When monoclinic Br₃ClSr₄Te₂ in Cm is calculated with rVV10, the volume is 34.8 Å³/atom.
When tetragonal As₄Ga₅Sb in I4̄m2 is calculated with WC (remark: doubtful: it includes the strain energy of another functional's geometry), the formation energy is -0.25 eV/atom.
When 2H-AlCuO₂ in P6₃/mmc (ε_biax = +2% in the (112̄0) plane) is calculated with PBEsol, the volume is 10.3 Å³/atom. As measured, unstrained AlCuO2 (P63/mmc) has a volume of 9.99 Å³/atom (diffraction).
We ran PET-OMAD-S (machine-learned potential) on tetragonal Mo₂Nb₃Rh in P4/mmm and found that its formation energy is -0.21 eV/atom.
We ran PBEsol on rhombohedral MgPb₃S₃Se in R3m and found that its elastic constant C33 is 95.61 GPa, its elastic constant C44 is 45.37 GPa, its Poisson's ratio (Hill average) is 0.288, its longitudinal speed of sound in a polycrystal is 3.820 km/s, its transverse speed of sound in a polycrystal is 2.086 km/s and its elastic Debye temperature is 239.2 K.
When Y2ScZrP4 in P2/m is calculated with r2SCAN, the formation energy is -1.76 eV/atom.
When triclinic Br₂GaI in P1̄ (under 6 GPa pressure) is calculated with PET-MAD-S 1.6+D3(BJ) (machine-learned potential), the lowest optical phonon at the zone centre (negative if imaginary) is 48.66 cm⁻¹.
When orthorhombic Al₂GaP₃ in Imm2 (ε_biax = +1% in the (001) plane) is calculated with PBEsol, the energy relative to the unstrained cell is 1.612 meV/atom and the mean in-plane stress, positive in tension is 1.265 GPa.
We ran rigid-ion Morse (force field) on LiNbO3-type MgO₃Ti and found that its volume is 10.3 Å³/atom. Measurements on MgO3Ti (R-3) find a volume of 10.26 Å³/atom (diffraction).
When orthorhombic Cd₂Mg₃O₆Zn in Amm2 is calculated with B3LYP, the calculated smallest direct gap is 3.130 eV.
We ran r2SCAN on tetragonal Cd₂RuTi₃ in P4/mmm and found that its spin polarisation near the Fermi level is -2.63 % and its largest spin moment on one atom is 0.975 μB.
When orthorhombic Ca₂O₄Pt in Cmmm is calculated with PBEsol, the elastic Debye temperature is 413.8 K.
When ScTi2N in Cmmm is calculated with PBEsol, the formation energy is -1.03 eV/atom.
We ran PBEsol on trigonal Hg₂SeTe₂Zn in P3m1 (remark: without LO-TO splitting) and found that its highest zone-center phonon frequency is 184 cm-1.
When monoclinic CoHgMg₂Zn₂ in C2/m (with the lattice vectors of Mg₂CoZn₂Cu) is calculated with PBEsol, the density of states within about 0.2 eV of the Fermi level is 0.448 states/eV per atom.
When rhombohedral CaMgTe₂ in R3̄m is calculated with r2SCAN, the lattice constant a is 4.356 Å, the lattice constant c is 21.43 Å, the density is 4.521 g/cm³, the mean distance to the nearest neighbour is 3.045 Å, the shortest distance from Te to its first shell of neighbours is 3.004 Å and the longest distance from Te to its first shell of neighbours is 3.170 Å.
When tetragonal CdSe₆Zn₅ in P4̄m2 is calculated with evGW0@r2SCAN, the calculated smallest direct gap is 2.441 eV. When CdSe6Zn5 (alloy, F-43m) is measured, the band gap is 2.43 eV (295 K, free-exciton photoluminescence).
We ran HLE17 on half-Heusler AsHfRh and found that its mean electron effective mass is 0.15 m_e.
When cubic LaPd₂Y in Fm3̄m is calculated with HSE06 (remark: doubtful: it includes the strain energy of another functional's geometry), the formation energy is -0.93 eV/atom.
We ran LDA on MgScSn2 in P4/mmm and found that its density of states within about 0.2 eV of the Fermi level is 0.530 states/eV per atom.
We ran LDA on orthorhombic CrCuNiS₄ in I222 and found that its density of states within about 0.4 eV of the Fermi level is 0.563 states/eV per atom.
We ran PBEsol on CaMgGe in P4/nmm and found that its formation energy is -0.57 eV/atom.
We ran PET-OMAD-S+D3(BJ) (machine-learned potential) on trigonal CsKNa₂Te₂ in P3̄m1 and found that its elastic constant C44 is 14.41 GPa, its Poisson's ratio (Hill average) is 0.206, its longitudinal speed of sound in a polycrystal is 3.040 km/s, its transverse speed of sound in a polycrystal is 1.850 km/s and its elastic Debye temperature is 189.3 K.
When hexagonal HfN₃V₂ in P6̄m2 is calculated with HSE06, the density of states within about 0.4 eV of the Fermi level is 0.246 states/eV per atom.